First-principles data

We ran hybrid DFT (HSE06) on tetragonal Au2PdCuIn2 intermetallic (P-4m2, no. 115) and found that its density of states within about 0.2 eV of the Fermi level is 0.297 states/eV per atom, its elastic constant C11 is 80.67 GPa, its elastic constant C12 is 93.75 GPa, its elastic constant C13 is 91.19 GPa, its elastic constant C33 is 115.7 GPa and its elastic constant C44 is 30.64 GPa. When trigonal ZrTiSn2C4 (zirconium titanium tin carbide) (P3m1, no. 156) is calculated with optPBE-vdW, the mean electron effective mass is 0.51 m_e. When CdLa2 (Cmcm) is calculated with DFT (r2SCAN), the bulk modulus is 37 GPa. When CaAl2Si2O8 (P-1) is measured, the volume is 12.85 Å³/atom (diffraction). When CaAl2Si2O8 (P-3) is calculated with DFT (r2SCAN), the volume is 12.8 Å³/atom. We ran DFT (r2SCAN) on SnGe4Se4Te (R3m) (-1.5% biaxial strain in the (0001) plane) and found that its lattice constant a is 3.968 Å, its lattice constant c is 56.12 Å, its density is 5.551 g/cm³, its mean distance to the nearest neighbour is 2.685 Å, its shortest distance from Se to its first shell of neighbours is 2.635 Å and its longest distance from Se to its first shell of neighbours is 3.219 Å. We ran DFT (r2SCAN) on Li2MgThTe4 (P2/m) (remark: without LO-TO splitting) and found that its highest zone-center phonon frequency is 242 cm-1. We ran DFT (PBEsol) on orthorhombic MgScAlS4 (magnesium scandium aluminum sulfide) (Imma, no. 74) (remark: doubtful) and found that its static dielectric constant is 13.8. We ran MS1 on tetragonal Ga4PAs2Sb (P-4m2, no. 115) and found that its mean electron effective mass is 0.04 m_e. We ran AM05 on tetragonal Mg2ScPd3 intermetallic (P4/mmm, no. 123) (ε = +3% along [110], all other strain components zero) and found that its density of states within about 0.2 eV of the Fermi level is 0.475 states/eV per atom, its energy relative to the unstrained cell is 7.844 meV/atom and its uniaxial stress, positive in tension is 4.966 GPa. We ran PET-OMAD-S (machine-learned potential) on tetragonal HfW3 intermetallic (P4/mmm, no. 123) (remark: without LO-TO splitting) and found that its highest zone-center phonon frequency is 210 cm-1. When monoclinic Cd2ScPd2 intermetallic (C2/m, no. 12) is calculated with DFT (r2SCAN), the mean distance from the Cd site to its 14 nearest neighbours is 3.059 Å. When cubic LiZrPtIn intermetallic (F-43m, no. 216) is calculated with AM05, the bulk modulus is 134 GPa. We ran PET-OMAD-S (machine-learned potential) on tetragonal KLiZnSe2 (potassium lithium zinc selenide) (I-4m2, no. 119) and found that its shear modulus (Hill average) is 15.41 GPa, its Young's modulus (Hill average) is 39.02 GPa, its elastic constant C11 is 70.93 GPa, its elastic constant C12 is 8.50 GPa, its elastic constant C13 is 13.00 GPa and its elastic constant C33 is 43.67 GPa. We ran WC on tetragonal Sc2CoIn intermetallic (P4/mmm, no. 123) ((100) in-plane biaxial strain of -1.5%) and found that its net magnetic moment is 0.17 μB/atom. We ran evGW@r²SCAN on tetragonal GaAl5P6 (gallium aluminum phosphide) (P-4m2, no. 115) (at 3 GPa) and found that its calculated band gap is 2.45 eV. When tetragonal Co2NiAl intermetallic (P4/mmm, no. 123) is calculated with DFT (LDA), the volume is 10.6 Å³/atom. When Ca6AgAuAl4 (I4/mmm) (on the lattice of Ca6AgAuIn4) is calculated with DFT (PBEsol), the density of states within about 0.4 eV of the Fermi level is 0.557 states/eV per atom. When ScInW2O8 (P-3m1) is calculated with DFT (LDA) (remark: doubtful: it includes the strain energy of another functional's geometry), the formation energy is -2.52 eV/atom. When rhombohedral AlCl3 (aluminum chloride) (R-3, no. 148) (at 3 GPa) is calculated with rVV10, the lowest optical phonon at the zone centre (negative if imaginary) is 127.1 cm⁻¹. When ScTa2Ru3 (P4/mmm) is calculated with HISS, the calculated band gap is 0.00 eV. We ran DFT (PBEsol) on TaCuGaAl (Pmmm) (remark: without LO-TO splitting) and found that its highest zone-center phonon frequency is 353 cm-1. When monoclinic ZrMo2O8 (zirconium molybdenum oxide) (C2/m, no. 12) is calculated with HSE12, the calculated smallest direct gap is 4.936 eV. When trigonal InAl3P4 (indium aluminum phosphide) (P3m1, no. 156) is calculated with DFT (r2SCAN), the lowest optical phonon at the zone centre (negative if imaginary) is 61.00 cm⁻¹, the mean lattice thermal conductivity at 300 K is 40.55 W/(m K), the lattice thermal conductivity across the c axis at 300 K is 51.33 W/(m K), the lattice thermal conductivity along the c axis at 300 K is 18.98 W/(m K) and the mean lattice thermal conductivity at 300 K with a single isotope of each element is 40.64 W/(m K). We ran DFT (r2SCAN) on TaSnSe2 (P-6m2) (-1.5% uniaxial strain along [1-100]) and found that its density of states within about 0.2 eV of the Fermi level is 0.386 states/eV per atom, its mean Fermi velocity is 5.510 10⁵ m/s, its energy relative to the unstrained cell is 1.912 meV/atom and its uniaxial stress, positive in tension is -1.846 GPa. When rhombohedral Pd3TeSe5 (R3, no. 146) is calculated with rVV10, the density of states within about 0.2 eV of the Fermi level is 0.455 states/eV per atom. We ran DFT (PBEsol) on PdRh2Pt (I-4m2) and found that its lowest optical phonon at the zone centre (negative if imaginary) is 143.2 cm⁻¹, its resistivity from phonons at 300 K (in the basal plane) is 7.787 μΩ cm, its resistivity from phonons at 300 K (along c) is 13.90 μΩ cm, its electron-phonon coupling constant λ is 0.348 and its electrons' mean free path at 300 K is 6.058 nm. When CrFeCoSi (F-43m) is calculated with DFT (PBEsol) (remark: without LO-TO splitting), the highest zone-center phonon frequency is 349 cm-1. When monoclinic Rb2KTlI4 (rubidium potassium thallium iodide) (P2/m, no. 10) (uniaxial strain ∥ [100]: -1.2%) is calculated with rev-vdW-DF2, the calculated smallest direct gap is 3.389 eV. We ran optB88-vdW on monoclinic Ta2NbC2N (Cm, no. 8) and found that its density of states within about 0.4 eV of the Fermi level is 0.608 states/eV per atom. When monoclinic CdHgSeTe (Pm, no. 6) is calculated with DFT (r2SCAN) (remark: without LO-TO splitting), the highest zone-center phonon frequency is 171 cm-1. When triclinic Co4Sb3AsS4 (P1, no. 1) is calculated with DFT (r2SCAN), the highest zone-centre vibration of the computed cell is 384.2 cm⁻¹ and the energy of mixing from CoAsS and CoSbS in the Pca21 structure is 18.34 meV/atom. When trigonal Hg2SeTe (P3m1, no. 156) is calculated with DFT (PBEsol) (remark: without LO-TO splitting), the highest zone-center phonon frequency is 168 cm-1.